Within PBE, ordered InP0.5As0.25Sb0.25 (space group R3m, No. 160) is found to have an E_f of -0.2 eV atom⁻¹.
Within HSE06@PBE, ordered Ga0.5Al0.5Sb (space group P3m1, No. 156) (at a pressure of 20 GPa) is found to have a calculated VBM–CBM gap of 1.0 eV.
BaMnSb2 (space group I4/mmm, No. 139) was studied in PBEsol (remark: not the ground state), where its density of states N(E) averaged over approximately E_F ± 0.2 eV equals 0.716 states/eV per atom, its spin polarisation of the electronic states near the Fermi level equals -6.11 % and its largest atomic spin magnetic moment equals 3.401 μB. Experiment gives it an ordered moment of 3.95 μB (for Mn, at 4 K, by neutron diffraction, on a single crystal).
AlNi2O6Sb (space group R3, No. 146) (under biaxial strain of -1% in the (0001) plane) was studied in PBE, where its largest atomic spin magnetic moment equals 1.467 μB, its strain energy per atom equals 2.400 meV per atom and its avg. in-plane stress (+ = tension) equals -3.520 GPa.
O8Ti3V (space group Immm, No. 71) (uniaxial strain ε = +1% along [010]) was studied in PBE, where its atomic volume equals 11 Å³/atom.
CdIrO6Sr3 (space group R-3c, No. 167) was studied in LDA, where its largest atomic spin magnetic moment equals 0.297 μB.
Within PBE, Fe3GaO6 (space group R3, No. 146) (under biaxial strain of -1% in the (0001) plane) is found to have an a-axis length of 4.996 Å, a cell length c of 13.94 Å, a ρ_calc of 5.509 g/cm³, a mean nearest-neighbour (NN) spacing of 1.929 Å, a shortest bond length from Fe to its first coordination sphere of 1.916 Å and a largest Fe–ligand distance in the first coordination shell of 2.159 Å.
CaCoLaO4 (space group P2_12_12_1, No. 19) was studied in PBE+U, where its magnetization M equals 0.3 Bohr magnetons per atom.
ordered CuIn0.5Ga0.5Se2 (space group C2, No. 5) was studied in PBE, where its a-axis length equals 8.166 Å, its b lattice parameter equals 11.55 Å, its cell length c equals 5.775 Å, its ρ_calc equals 5.409 g/cm³ and its mean nearest-neighbour (NN) spacing equals 2.469 Å.
AuGa3 (space group Fm-3m) was studied in PBE, where its a-axis length equals 6.682 Å, its ρ_calc equals 9.041 g/cm³ and its mean nearest-neighbour (NN) spacing equals 2.893 Å.
Within rev-vdW-DF2, h-BN (space group P6_3/mmc, No. 194) (shear strain of +1.5% between the [11-20] and [1-100] directions) is found to have a lowest Γ-point phonon frequency excluding acoustic modes (imaginary reported as negative) of 35.43 cm⁻¹.
Within revPBE, Co3Ni3Pd (space group R3, No. 146) is found to have an E_f of 0.0 eV atom⁻¹.
Within PBEsol, Ag (remark: doubtful) is found to have a mean nearest-neighbour (NN) spacing of 2.864 Å and a mean bond length between the Ag site and its 12 nearest neighbours of 2.864 Å.
Within PBE, ordered BaZr0.5Ti0.5O3 (space group Pmm2, No. 25) ((001) plane strained biaxially by +3%, remaining dimensions unchanged) is found to have a mean nearest-neighbour (NN) spacing of 2.183 Å, a shortest bond length from Ti to its first coordination sphere of 1.802 Å and a largest Ti–ligand distance in the first coordination shell of 2.139 Å.
Within PBE, N5Nb2Ta2V (space group C2/m, No. 12) (at a pressure of 6 GPa) is found to have a density of states N(E) averaged over approximately E_F ± 0.2 eV of 0.471 states/eV per atom.
CN2Zr3 (space group Immm, No. 71) (uniaxial strain ε = -2% along [001]) was studied in PBEsol, where its a-axis length equals 3.267 Å, its b lattice parameter equals 4.591 Å, its cell length c equals 9.541 Å, its ρ_calc equals 7.280 g/cm³, its mean nearest-neighbour (NN) spacing equals 2.273 Å and its shortest bond length from N to its first coordination sphere equals 2.271 Å.
BaPSe3 (space group P2_1/c, No. 14) (+1.6% strain along the [001] axis, no transverse cell relaxation) was studied in HSE06@PBE, where its calculated direct gap E_g,dir equals 3.120 eV.
Within PBE, CoNi3Si8 (space group Pm-3m, No. 221) (under biaxial strain of +1% in the (001) plane) (remark: doubtful) is found to have a density of states N(E) averaged over approximately E_F ± 0.4 eV of 0.195 states/eV per atom.
Within PBE, Al6TaTi (space group P4/mmm, No. 123) is found to have an E_f of -0.4 eV atom⁻¹.
Within GFN1-xTB (tight binding), Si7Ge3Sn4 (space group Imm2) is found to have an atomic volume of 25 Å³/atom.
MoPtSi (space group I4mm, No. 107) was studied in PET-OMAD-S (machine-learned potential), where its E_f equals -0.3 eV atom⁻¹.
Within PBE+U, Mg2SeSO8 (space group Amm2) is found to have a directional harmonic mean hole mass ⟨1/m_h*⟩⁻¹ of 2.165 mₑ.
Within PBEsol, O4RuTi (space group P2_1/c, No. 14) (shear strain of +2.25% between the [001] and [010] directions) is found to have a magnetization M of 0.1 Bohr magnetons per atom.
Within SevenNet-l3i5 (machine-learned potential), AlO6Ti3 (space group R3, No. 146) is found to have a bulk modulus of 201 GPa.
Within PBEsol, Cd13Fe (space group C2/m, No. 12) (uniaxial strain ε = +1.5% along [010]) is found to have an atomic volume of 20 Å³/atom.
AlN4Y3 (space group R-3m, No. 166) was studied in LDA (remark: doubtful: it includes the strain energy of another functional's geometry), where its E_f equals -2.1 eV atom⁻¹.
Within PBE+U, Co2NbO7Os (space group Cc, No. 9) is found to have a magnetization M of 0.0 Bohr magnetons per atom.
Within PET-MAD-S 1.6 (machine-learned potential), AgAuBiPd (space group R-3m, No. 166) is found to have an atomic volume of 19 Å³/atom.
Within r²SCAN, B2 NiSi (space group Pm-3m) is found to have an E_f of -0.2 eV atom⁻¹. Experiment gives NiSi (Pnma) a formation enthalpy of -20.6 kcal/mol (298 K).
Pt2Ti2GeSi3 (space group Pm) was studied in PBEsol, where its ρ_calc equals 8.804 g/cm³, its mean nearest-neighbour (NN) spacing equals 2.497 Å, its a-axis length equals 6.033 Å, its b lattice parameter equals 3.039 Å, its cell length c equals 6.613 Å and its conventional unit-cell parameter β equals 90.36 degrees.
CdPb3S4 (space group R-3m, No. 166) was studied in WC, where its calculated VBM–CBM gap equals 0.5 eV.
Within HSE06@PBE, SrAl2HfO6 (space group Imm2) is found to have a calculated direct gap E_g,dir of 5.936 eV.